First-principles data

NaNbBr2Cl6 [P-1] by DFT-HSE06 → calculated min. direct gap 2.47 eV
SrMgH4 [Cmc2_1] by r2SCAN+rVV10 → mass per unit volume 2.62 g cm⁻³, energy above the lowest-energy combination of other phases -4 meV/atom, cohesion energy 2.69 eV atom⁻¹
Na2TaN2 [P-3m1] by DFT-r2SCAN → V/N 15.2 Å^3/atom
MgH3SCl3 [Pm] by DFT-r2SCAN → V/N 16.2 Å^3/atom
Na3YIn2O6 [C2/m] by an optimally tuned hybrid with spin-orbit coupling → calculated bandgap energy 4.90 eV
NaYS4 [P4/nbm] by DFT-r2SCAN → V/N 20.8 Å^3/atom
LiCaYN2 [P3m1] by r2SCAN+rVV10 → d_h 7.7 pC/N, minimum principal strain per unit electric field along the polar axis -10.7 pC/N, maximum shear piezoelectric coefficient 38.2 pC/N, largest squared coupling factor of the thickness-shear mode 21.4 %
sodium magnesium fluoride [Cmcm] by DFT-r2SCAN → formation energy per atom -3.48 eV atom⁻¹ [measured: NaMgF3 (Pnma): formation enthalpy = -1702 kJ/mol (powder, 298 K, precipitation calorimetry)]